Computed values

2H-stannic sulfide; DD-RSH-CAM; calculated band gap by DD-RSH-CAM: 2.50 eV [lab value: band gap = 2.14 eV (300 K, optical absorption)]
plumbous iodide (P-3m1, no. 164); DD-RSH-CAM; calculated band gap by DD-RSH-CAM: 3.17 eV [lab value: band gap = 2.55 eV (2H, single crystal, 4.5 K, extrapolated from n = 2, 3 exciton lines, E perpendicular to c, exciton series limit)]
TaOI2 (C2/m, no. 12); DD-RSH-CAM; calculated band gap by DD-RSH-CAM: 2.04 eV
Hg3UCl12 (P-31m); DD-RSH-CAM; calculated band gap by DD-RSH-CAM: 4.67 eV
chloromagnesite (anhydrous magnesium chloride); DD-RSH-CAM; calculated band gap by DD-RSH-CAM: 9.02 eV [lab value: band gap = 7.5 eV (estimated from Cl K X-ray emission and absorption spectra)]